trihafnium tetranitride (space group C2/m) by HSE12s -> calculated smallest direct gap 2.008 eV; vs measured: Hf3N4 (I-43d): band gap = 2.05 eV (soft X-ray absorption and emission spectroscopy)
LiAg3HfSe4 (space group P-43m) by DD-r2SCANH -> calculated smallest direct gap 3.064 eV
aluminium nitride (space group Fm-3m), -3.6% (001) biaxial strain, out-of-plane dimension fixed by WC -> calculated smallest direct gap 6.540 eV; vs measured: AlN (F-43m): smallest direct gap = 5.93 eV (film, spectroscopic ellipsometry)
sulphur (space group Cmcm), at p = 4 GPa by HSE06+D3 -> calculated smallest direct gap 1.588 eV
ordered Sn0.25Si0.75 (space group Pmn21), constrained to the GeSi3 lattice by DFT-HSE06 -> calculated smallest direct gap 0.450 eV
Sr2YSbO6 (space group C2/m) by DD-RSH-CAM+SOC -> calculated smallest direct gap 7.539 eV
SrMg3SnN4 (space group Cm), +2.25% (001) biaxial strain, out-of-plane dimension fixed by DFT-HSE06 -> calculated smallest direct gap 1.998 eV, energy relative to the unstrained cell 10.32 meV/atom, mean in-plane stress, positive in tension 4.952 GPa
LiSr2CuO4 (space group P4/mmm), constrained to the LiSr2AgO4 lattice by B3PW91 -> calculated smallest direct gap 2.450 eV
cubic aluminium phosphide, +2% axial strain in the [110] direction by rSCAN -> calculated smallest direct gap 3.701 eV; vs measured: unstrained AlP (F-43m): smallest direct gap = 3.62 eV
Cd3Mg2STe4 (space group R3m) by DFT-PBEsol -> calculated smallest direct gap 0.440 eV
KGaSiSeS3 (space group P1) by DFT-r2SCAN -> calculated smallest direct gap 3.717 eV
In4AlN5 (space group R3m), -1.5% uniaxial strain along [1-100] by DFT-r2SCAN -> calculated smallest direct gap 0.248 eV